DFT results

According to r2SCAN+rVV10, Fe4Al3 (I4/mmm, tetragonal) has a magnetic moment per atom of 1.33 μ_B/atom.

At the DFT (PBEsol) level, silver aluminium oxide (P63/mmc, hexagonal) shows an ε_s of 10.8.

According to r2SCAN meta-GGA, KYTe2 (P-3m1, trigonal) has a formation energy per atom of -1.66 eV per atom.

According to r2SCAN meta-GGA, inverse Heusler Ti2CoSi (remark: without LO-TO splitting) has a highest phonon wavenumber at q = 0 (without LO–TO splitting) of 342 cm^-1.

According to HISS, Ti2Rh4SiGe (Cmmm) (+0.75% biaxial strain in the (001) plane) (remark: without LO-TO splitting) has a highest phonon wavenumber at q = 0 (without LO–TO splitting) of 378 cm^-1.

At the DFT (PBEsol) level, Na2PbGeBr6 (R3, rhombohedral) (under 3 GPa) (remark: without LO-TO splitting) shows a highest phonon wavenumber at q = 0 (without LO–TO splitting) of 201 cm^-1.

According to DFT (PBEsol), HfTiWSn (P4mm, tetragonal) (remark: without LO-TO splitting) has a highest phonon wavenumber at q = 0 (without LO–TO splitting) of 267 cm^-1.

At the LC-ωPBE level, Na6TePo2 (Immm, orthorhombic) shows a calculated band gap of 6.41 eV.

According to HSE06+BSE, H3F2 (P1, triclinic) (under 4.5 GPa) has an E_b (lowest direct exciton) of 2.316 eV, an E_opt (first bright exciton) of 8.583 eV and a n_BSE(589 nm) of 1.419.

At the SCAN0 level, CdInAlO4 (Imma, orthorhombic) (lattice fixed to that of MgInAlO4) shows a calculated E_g (direct) of 4.490 eV.

At the HSE06 hybrid DFT level, calcium disulphide (I4/mcm, tetragonal) shows a calculated band gap of 2.18 eV.

At the r2SCAN+D3(BJ) level, ZrS2Br2 (C2/m, monoclinic) ((001) plane strained biaxially by +2%, remaining dimensions unchanged) shows a wavenumber of the lowest-lying optical phonon at the Brillouin zone centre (negative if imaginary) of 58.63 cm^-1.

According to SCAN, Hf2RuRh (Fm-3m, cubic) has a V/N of 16.6 A^3/atom.

At the DFT (PBEsol) level, Al3TiRh4 (P4/mmm, tetragonal) shows a calculated band gap of 0.00 eV.

According to MACE-MPA-0 (machine-learned potential), Nb3RuCN2 (Immm, orthorhombic) has a wavenumber of the lowest-lying optical phonon at the Brillouin zone centre (negative if imaginary) of 36.61 cm^-1.

According to r2SCAN+D3(BJ)-ATM, CaMg2H6 (P4/mmm, tetragonal) has a calculated E_g (direct) of 2.865 eV.

At the HSE06+D3 level, LuHAt2 (P63/mmc, hexagonal) shows a density of 8.871 g/cm³, an average nearest-neighbor distance of 2.732 Å, an a of 3.987 Å, a length of lattice vector c of 16.20 Å and a ⟨d⟩ from the Lu site to its 3 NNs of 2.302 Å.

According to optB88-vdW, CsRbZn2Bi2 (P4mm, tetragonal) (remark: doubtful: it includes the strain energy of another functional's geometry) has a formation energy per atom of -0.32 eV per atom.

According to GW (G₀W₀@r2SCAN), MgPb3Ga4O10 (P1, triclinic) has a calculated band gap of 4.30 eV.

At the DD-RSH-CAM level, Cd2ZnS3 (Cmc21) shows a calculated band gap of 3.15 eV.

At the vdW-DF3-opt1 level, Rb2CsKAg4Te4 (C2/m, monoclinic) (remark: doubtful: it includes the strain energy of another functional's geometry) shows a formation energy per atom of -0.65 eV per atom.

At the HSE06 hybrid DFT level, In3GaAs4 (Amm2, orthorhombic) shows a calculated band gap of 0.44 eV. Measurements on In3GaAs4 (alloy, F-43m) find a band gap of 0.57 eV (13 K, photoluminescence).

According to optB86b-vdW, CaInGe (C2/m, monoclinic) has a calculated band gap of 0.00 eV.

According to r2SCAN meta-GGA, barium metaphosphate (P-31m, trigonal) has a formation energy per atom of -2.47 eV per atom.